Computed values

1. SnNiTlO4 in P-3m1, trigonal: PBE+U largest on-site spin moment 1.790 Bohr magnetons
2. SnGeSb4Se8 in P2/m, monoclinic: PET-OMat-S (machine-learned potential) atomic volume 26.0 Å³/atom
3. Cu2SiO4 in I41/amd, +0.75% uniaxial strain along [001]: DFT-PBEsol calculated VBM–CBM gap 0.00 eV
4. SnZrS4, 2D form, at the lattice parameters of ZrSnSe4: hybrid DFT (HSE06) calculated smallest direct gap 1.621 eV
5. NiAs-type PbPt: DFT (r2SCAN) calculated VBM–CBM gap 0.00 eV
6. VTiO4 in Cmmm, orthorhombic, +0.8% (100) biaxial strain: DFT-PBEsol lattice parameter a 6.421 Å, unit-cell parameter b 6.553 Å, cell length c 2.898 Å, D_calc 4.434 g/cm^3, mean nearest-neighbour (NN) spacing 1.927 Å, distance from oxygen to the closest atom in its first coordination shell 1.922 Å
7. TiZrBa2O6 in P4mm, tetragonal: hybrid DFT (HSE06) calculated VBM–CBM gap 3.12 eV [experiment: TiZrBa2O6 (alloy, Pm-3m): band gap = 3.3 eV (diffuse reflectance)]
8. Ga2NiPt in P4/mmm, tetragonal: DFT-PBEsol enthalpy of formation -0.46 eV per atom
9. Ga2InAlS6 in R3, rhombohedral, under +3.6% shear between [0001] and [1-100]: DFT-PBEsol mean nearest-neighbour (NN) spacing 2.388 Å, distance from gallium to the closest atom in its first coordination shell 2.360 Å, largest Ga–ligand distance in the first coordination shell 2.686 Å
10. γ′-AlNi3 in Pm-3m, cubic: WC N(E) within ~0.2 eV of E_F 0.883 states/eV per atom, mean Fermi velocity ⟨v_F⟩ 2.407 10⁵ m/s, DOS spin polarization near E_F -39.30 %, largest on-site spin moment 0.262 Bohr magnetons [experiment: ordered moment = 0.075 μB (cubic Cu3Au type (L1_2), for Ni, magnetisation)]
11. Sn4AlInC2 in P-6m2, hexagonal: vdW-DF2 electronic DOS g(E_F) 0.333 states/eV per atom
12. BaPbO3 in Imma: DFT-PBE enthalpy of formation -1.72 eV per atom
13. Ti4HfN5 in Immm, orthorhombic, P = 4 GPa: DFT-PBE atomic volume 9.9 Å³/atom
14. beta-tridymite SiO2, [0001] axis strained by +1.6%, remaining dimensions unchanged: PET-OMAD-S (machine-learned potential) strain energy 3.358 meV/atom, uniaxial stress σ (positive in tension) 3.905 GPa
15. Ta2ScLaO8 in P2, monoclinic: SevenNet-l3i5 (machine-learned potential) modulus of rigidity (Hill average) 46.93 GPa, VRH-averaged elastic modulus E 126.2 GPa, ν_H 0.345, longitudinal sound velocity v_l (polycrystalline) 5.289 km/s, polycrystalline transverse sound velocity 2.573 km/s, Debye temperature derived from elastic moduli 364.6 K
16. NiCo3RuSi10 in Cm, monoclinic: DFT-PBEsol atomic volume 13.0 Å³/atom
17. HfSnO4 in P-42_1m, tetragonal, +1.5% [110] uniaxial strain: DFT (r2SCAN) atomic volume 12.4 Å³/atom
18. TaSe2 in R-3m, rhombohedral: vdW-DF2 lowest ω_opt(Γ) (< 0 if imaginary) 106.3 cm^-1
19. GaAlO3 in R3c, rhombohedral, +3.6% (0001) biaxial strain: DFT-PBE calculated VBM–CBM gap 2.84 eV [experiment: GaAlO3 (alloy, R-3c): band gap = 6.45 eV (film, XPS energy-loss onset)]
20. Ti2HfBa3O9 in Amm2, orthorhombic: DFT (r2SCAN) enthalpy of formation -3.54 eV per atom
21. Y2O3 in Pbcn, orthorhombic: HSE06@PBE calculated VBM–CBM gap 6.17 eV [experiment: Y2O3 (cubic, Ia-3): band gap = 5.6 eV]
22. Cs2Se in P63/mmc, at 0.5 GPa: DFT-PBE lowest ω_opt(Γ) (< 0 if imaginary) 20.27 cm^-1
23. Nb2LiNaO6 in R3, rhombohedral, P = 1.5 GPa: PBE0@PBE calculated smallest direct gap 5.817 eV
24. Mo3TaN4 in R-3m, rhombohedral, P = 12 GPa: DFT (r2SCAN) atomic volume 10.0 Å³/atom
25. paraelectric LiNbO3 in R-3c, at 16 GPa: DFT-PBEsol relative change in volume ΔV/V_0 -8.153 %
26. GeSi5 in P3m1, trigonal, P = 2 GPa: DFT-PBE relative change in volume ΔV/V_0 -2.233 %
27. AlB7N8 in Cm, monoclinic, P = 2 GPa: GLLB-SC (remark: doubtful) hole conductivity effective mass (directional harmonic mean) 1.177 m_0
28. CsCl-type LaAg in Pm-3m: SCAN atomic volume 27.3 Å³/atom [experiment: volume = 26.58 Å³/atom (diffraction)]
29. W3HfS8 in P-6m2: PBE+D3(BJ) N(E) within ~0.4 eV of E_F 0.104 states/eV per atom
30. Fe3Co in Cmmm, -3% uniaxial strain along [010]: DFT (LDA) N(E) within ~0.2 eV of E_F 0.905 states/eV per atom, mean Fermi velocity ⟨v_F⟩ 3.122 10⁵ m/s, DOS spin polarization near E_F -17.60 %, largest on-site spin moment 2.456 Bohr magnetons
31. cubic ZrCaO3: HSE06@PBE calculated smallest direct gap 5.635 eV
32. Cr2Hf in Fd-3m, cubic: PET-MAD-S 1.6 (machine-learned potential) atomic volume 14.7 Å³/atom